{"compound": "cubic Ni2SiO4 (dinickel orthosilicate)", "space_group": "#227", "method": "PBE", "ΔEf [eV atom⁻¹]": -1.50, "expt.": "formation enthalpy = -1390 kJ/mol (powder, 298.15 K)"}
{"compound": "tetragonal K2LiFeF6", "space_group": "#123", "method": "r2SCAN+U", "ΔEf [eV atom⁻¹]": -2.95}